Simulation summary

formula	symmetry	system	functional	remark	result	expt.
FeY$_2$NaO$_6$	R$\bar{3}$	uniaxially strained by +1.5% along [0001]	HSE06	-	maximum site-projected spin moment 2.702 μ_B	-
LiTaO3	C2/c	-	PBE	-	minimum nearest-neighbour distance for Ta 1.928 Å	-
ZrTaSiN	R3m	-	LDA	-	frequency of the lowest Γ-point optical mode (negative values denote imaginary frequencies) 127.0 cm-1	-
NiPtFe$_2$	R$\bar{3}$m	-	SevenNet-0 (machine-learned potential)	-	elastic stiffness coefficient c$_{44}$ 31.54 GPa; VRH Poisson's ratio 0.405; longitudinal sound velocity v$_l$ (polycrystalline) 4.595 km/s; transverse sound velocity v$_t$ of the polycrystalline aggregate 1.833 km/s; θ$_D$ from elastic constants 262.9 K	-
NiFe$_3$B$_4$	Cm	uniaxially strained by +0.5% along [100]	PBE	-	volume 8.0 Å³/atom	-
ZrSiO4	P2	-	PBE	doubtful: it includes the strain energy of another functional's geometry	formation enthalpy -2.92 eV per atom	ZrSiO4 (I41/amd): formation enthalpy = -2035 kJ/mol (powder, 298 K, oxide melt solution calorimetry)
PbCs$_2$Se$_3$	C2/m	at 6 GPa	PBEsol	-	mass per unit volume 6.459 g/cm3; average nearest-neighbor distance 2.803 Å; smallest first-neighbour distance of lead 2.551 Å; longest Pb bond length in the first coordination shell 2.682 Å; relative volume change -24.28 %	-
GaY$_7$N$_8$	P$\bar{6}$m2	-	PET-OMAD-S (machine-learned potential)	-	volume 16.2 Å³/atom	-
Ge$_5$Si	Imm2	-	LDA	-	calculated min. direct gap 0.448 eV	-
Nb$_4$CN$_3$	Pm$\bar{3}$m	-	PET-OMat-S (machine-learned potential)	-	bulk modulus B 275 GPa	-
ordered PdPtSe$_{0.5}$S$_{0.5}$Te	P3m1	-	PET-OMat-S (machine-learned potential)	-	frequency of the lowest Γ-point optical mode (negative values denote imaginary frequencies) -31.61 cm-1	-
tetragonal InAgSe$_2$	-	-	r²SCAN	-	volume 28.1 Å³/atom	volume = 27.00 Å³/atom (diffraction)
BaSrZr2O6	Amm2	-	PBEsol	-	average electron effective mass 0.53 m_0	-
AgCuZn2	P4/mmm	-	PBEsol	-	near-Fermi-level density of states (DOS, window half-width ≈ 0.2 eV) 0.230 states/eV per atom; Fermi-surface average of v$_F$ 12.25 10⁵ m/s	-
InPS$_4$	I$\bar{4}$	(001) in-plane biaxial strain of -2%	PBE	-	frequency of the lowest Γ-point optical mode (negative values denote imaginary frequencies) 77.77 cm-1; one-third of the trace of the high-frequency dielectric tensor 5.460; zero-frequency electronic refractive index (directional average) 2.337; Δn (n$_e$ − n$_o$) 0.109	unstrained InPS4 (I-4): refractive index = 2.3784 (at 577 nm, in the basal plane)
Be2TaVB2	P-6m2	-	PBEsol	-	a 3.203 Å; lattice parameter c 6.151 Å; mass per unit volume 8.248 g/cm3; average nearest-neighbor distance 2.031 Å	-
ordered W$_{0.5}$Mo$_{0.5}$N	P$\bar{3}$m1	(10$\bar{1}$0) in-plane biaxial strain of +0.8%	MACE-MPA-0 (machine-learned potential)	-	volume 10.1 Å³/atom	-
ordered Ge$_{1.5}$Si$_{1.5}$N$_4$	C2	uniaxially strained by +1.2% along [100]	PBE	-	volume 10.7 Å³/atom	-
NiPdPt$_2$Ge$_4$	Pm	at 4.5 GPa	PBE	-	calculated band-gap energy 0.00 eV	-
MoHfN$_2$	Pnnm	uniaxially strained by +1% along [010]	PBEsol	-	calculated band-gap energy 0.00 eV	-
KTe$_2$O$_6$	Fd$\bar{3}$m	-	PBEsol	-	near-Fermi-level density of states (DOS, window half-width ≈ 0.4 eV) 0.073 states/eV per atom	-
AuSmSi	P4/nmm	lattice parameters set to SmRuSi values	PBE	-	average nearest-neighbor distance 2.728 Å; average Au-site bond length (4 nearest neighbors) 2.602 Å	-
WTiO$_5$	Pmn2$_1$	(001) in-plane biaxial strain of +1%	PBEsol	-	volume 13.3 Å³/atom	-
NbZr$_2$N$_3$	C2/c	-	PW91	doubtful: it includes the strain energy of another functional's geometry	energy relative to the ordered Immm structure -2.061 meV per atom	-